Ba$_{4}$Si$_{3}$GeO$_{12}$ (space group P1) by DFT-PBEsol -> alloy formation enthalpy from the P212121 parent compounds BaGeO$_{3}$ and BaSiO$_{3}$ 2.206 meV/atom, hole conductivity effective mass (directional harmonic mean) 3.504 mₑ
PbGeC2 (space group P3m1) by DFT-PBE -> elastic tensor component C$_{44}$ 70.31 GPa
(111) L12 Cu$_{3}$Au surface (space group Pm$\bar{3}$m), thickness t = 4.3 Å by WC (remark: doubtful: the k-mesh, or the interpolation on it, may be too coarse) -> N(E) within ~0.2 eV of E$_{F}$ 0.309 states/eV per atom
MoSSe (space group P$\bar{6}$m2), neutral Se-on-S antisite defect, biaxial ε$_{∥}$ = +2% on (0001), 24 atoms/cell by PBE+D2 -> calculated widest gap in the density of states around E$_{F}$ 0.509 eV, calculated electronic gap between occupied and empty levels 0.509 eV [expt.: MoSSe (Janus 1H monolayer, P3m1): optical gap = 1.75 eV (monolayer, 77 K, photoluminescence)]